| Compound | Space group | System | Method | Remark | Result | expt. |
|---|---|---|---|---|---|---|
| Nb3Au | Pm-3n | - | PBEsol | - | volume 17.3 Å^3/atom | volume 17.66 Å³/atom (diffraction) |
| GeSiAs$_{2}$Cl$_{2}$ | C2, No. 5 | +0.75% biaxial strain parallel to (001) | LDA | - | calculated energy gap 0.40 eV | - |
| WK$_{2}$O$_{4}$ | C2/m, No. 12 | - | r²SCANh | - | calculated min. direct gap 6.220 eV | - |
| NbTaY$_{2}$O$_{8}$ | P2, No. 3 | - | LAK | doubtful: it includes the strain energy of another functional's geometry | formation enthalpy -3.56 eV atom⁻¹ | - |
| Al$_{2}$PSb | P4/mmm, No. 123 | - | r2SCAN | - | volume 20.0 Å^3/atom | - |
| Ge$_{3}$Pb$_{3}$C$_{2}$ | R3m, No. 160 | - | revPBE | - | volume 23.2 Å^3/atom | - |
| Ga$_{2}$InP$_{3}$ | Cmc2$_{1}$, No. 36 | +2% [100] uniaxial strain | PW91 | - | m$_{e}$* 0.07 m_e | - |
| Ru$_{4}$Ge$_{3}$Sn | R3, No. 146 | +0.8% biaxial strain parallel to (0001) | MACE-MPA-0 (machine-learned potential) | - | volume 15.5 Å^3/atom | - |
| InSe | P6$_{3}$mc, No. 186 | - | PBE | - | formation enthalpy -0.36 eV atom⁻¹ | InSe (R3m): formation enthalpy -118 kJ/mol (powder, 298 K, standard enthalpy from Barin's thermochemical tables) |
| Sc$_{4}$GeAlC$_{2}$ | P-6m2, No. 187 | +3% [0001] uniaxial strain | PBEsol | - | average DOS within approximately ±0.2 eV of the Fermi level 0.477 states/eV per atom | - |
| Al$_{4}$PAs$_{3}$ | Pmm2, No. 25 | +3% biaxial strain parallel to (001) | GW (G0W0 from PBE) | - | calculated energy gap 1.70 eV | - |
| NiYC$_{2}$ | Amm2, No. 38 | -3% biaxial strain parallel to (001) | LDA | - | average DOS within approximately ±0.2 eV of the Fermi level 0.357 states/eV per atom; average electron speed at the Fermi level 3.307 10⁵ m/s; strain-induced change in total energy 21.91 meV atom⁻¹; mean in-plane normal stress in the tension-positive convention -10.36 GPa | - |
| TaWSi2 | R-3m | - | PBEsol | - | average DOS within approximately ±0.2 eV of the Fermi level 0.745 states/eV per atom; average electron speed at the Fermi level 4.589 10⁵ m/s | - |
| BAl3N4 | Cm | - | PBEsol | - | m$_{e}$* 0.51 m_e | - |
| Mo$_{2}$SSe$_{3}$ | P3m1, No. 156 | - | PBE+D3(BJ) | - | volume 19.1 Å^3/atom | - |
| SnO | - | 2D sheet, in-plane strain: +0.8%, biaxial | HSE06@PBE | - | E$_{vac}$ − E$_{VBM}$ 6.03 eV | - |
| Ga$_{4}$Ni$_{2}$O$_{9}$ | Pbam, No. 55 | - | PBE+U | - | a-axis lattice constant 7.532 Å; cell length b 8.270 Å; cell length c 6.353 Å | - |
| Pt$_{3}$Pd$_{2}$ | R-3m, No. 166 | - | EAM (force field) | - | arithmetic mean of the Voigt and Reuss shear moduli 63.86 GPa; Young's modulus (Voigt–Reuss–Hill average) 177.6 GPa; C$_{11}$ 378.2 GPa; C$_{12}$ 232.7 GPa; C$_{13}$ 212.7 GPa; C$_{33}$ 356.6 GPa | - |
| rock-salt BaTe | Fm-3m | +2.4% uniaxial strain along [001] | r2SCAN | - | volume 45.3 Å^3/atom | unstrained BaTe (Fm-3m): volume 42.62 Å³/atom (diffraction) |
| Ge2SeTe | R-3m | - | HSE06@PBE | - | calculated energy gap 0.45 eV | - |
| Se | P3121 | +0.5% uniaxial strain along [0001] | r²SCAN+D3(BJ) | doubtful: it relaxed to a cell whose proportions differ from the given one's by over 8% | m$_{e}$* 0.21 m_e | - |
| Ti$_{2}$ZrBa$_{3}$O$_{9}$ | Cmmm, No. 65 | - | PBE | - | formation enthalpy -3.18 eV atom⁻¹ | - |
| GaCuBTe$_{4}$ | I-4, No. 82 | -1% [001] uniaxial strain | PBE | - | average DOS within approximately ±0.2 eV of the Fermi level 0.400 states/eV per atom; strain-induced change in total energy 0.405 meV atom⁻¹; axial stress under uniaxial loading (tensile positive) -0.424 GPa | - |
| rocksalt HfN | Fm-3m, No. 225 | +1.5% biaxial strain parallel to (001) | LDA | - | average DOS within approximately ±0.2 eV of the Fermi level 0.300 states/eV per atom; average electron speed at the Fermi level 10.89 10⁵ m/s; strain-induced change in total energy 11.30 meV atom⁻¹; mean in-plane normal stress in the tension-positive convention 10.56 GPa | - |
| TiSrGeO$_{5}$ | P2$_{1}$/c, No. 14 | -1.2% biaxial strain parallel to (001) | PBEsol | - | maximum first-shell bond length around strontium 2.626 Å; out-of-plane strain ε$_{⊥}$ for the (001) orientation 0.869 % | - |
| CuCaP | P6$_{3}$/mmc, No. 194 | +1.5% [0001] uniaxial strain | r2SCAN | - | average lateral strain -0.232 % | - |
| La$_{4}$P$_{2}$Se$_{3}$ | P-6m2, No. 187 | lattice parameters set to La$_{4}$P$_{2}$S$_{3}$ values | PBE | - | average distance from each atom to its closest neighbor 2.884 Å; average nearest-neighbor distance at the 4-coordinate Se site 2.814 Å | - |
| cubic TiSrO$_{3}$ | - | +2% [001] uniaxial strain, lateral dimensions fixed | r2SCAN | - | lowest zone-center optical phonon frequency (negative if imaginary) -175.5 cm^-1 | - |
| Ru$_{5}$W$_{4}$Ti | P4/mmm, No. 123 | +2.4% biaxial strain parallel to (001) | r2SCAN | - | out-of-plane strain ε$_{⊥}$ for the (001) orientation -2.488 % | - |
| Sn$_{2}$ZrHfS$_{8}$ | P3m1, No. 156 | - | PET-OMAD-S+D3(BJ) (machine-learned potential) | - | C$_{44}$ 13.70 GPa; Poisson's ratio (Hill) 0.242 | - |
| Hg6Si2O7 | - | sheet, -2.4% uniaxial strain along a shortest lattice vector | LDA | - | E$_{vac}$ − E$_{VBM}$ 4.98 eV | - |
| CuLiS | P6$_{3}$/mmc, No. 194 | - | LDA (VWN) | - | hole conductivity effective mass (directional harmonic mean) 0.265 m_e | - |